Task: estimate the LAK result for C15b Laves phase MgCu4Sn.
Answer: DOS within ~0.4 eV of EF 0.174 states/eV per atom

Task: estimate the HSEsol result for a sheet of CrOCl (Pmmn, #59) (1-layer).
Answer: EA 4.31 eV

Q: What does GGA-PBE give for VWC(100) (Pmn21, #31) (5.9 Å slab)?
A: The computed band-gap energy is 0.00 eV.

Q: What does LDA give for rock-salt MgS(001) (Fm-3m, #225) (7.8 Å slab) (remark: doubtful: it includes the strain energy of another functional's geometry)?
A: The specific surface energy is 0.62 J/m2.

Q: What does GGA-PBE give for neutral Vac_Sc in ScCuS2 (P3m1, #156) (36 atoms per supercell)?
A: The computed largest eigenvalue gap in the neighborhood of the Fermi level is 1.055 eV and the computed HOMO-LUMO gap is 0.000 eV.
When undoped ScCuS2 (P3m1) is measured, the band gap is 2.05 eV (powder, diffuse reflection spectroscopy).

Q: What does revTPSS give for Ca2Ni6P5 (I4/mmm)?
A: The DOS within ~0.4 eV of EF is 0.546 states/eV per atom.

Task: estimate the GGA-PBE result for B_C (next to 3 Si and 1 Ti) in TiSiC2 (P3m1, #156) (doped with 6.25% boron).
Answer: M_tot per cell 1 μB and maximum site-projected spin moment 0.240 μB

Q: What does PBE+D3(BJ) give for HfSnZr2S8 (P2/m, #10)?
A: The formation energy referenced to the P2/m phases of HfZrS4 and SnZrS4 is 15.34 meV per atom.